How well do first-principles methods describe C12H8Cl2N2 (P21/c)?

Volume: calculated: r2SCAN+rVV10 10.56 Å³/atom | lab: 11.29 Å³/atom (100 K, diffraction); 11.27 Å³/atom (298 K, diffraction); 11.32 Å³/atom (100 K, diffraction)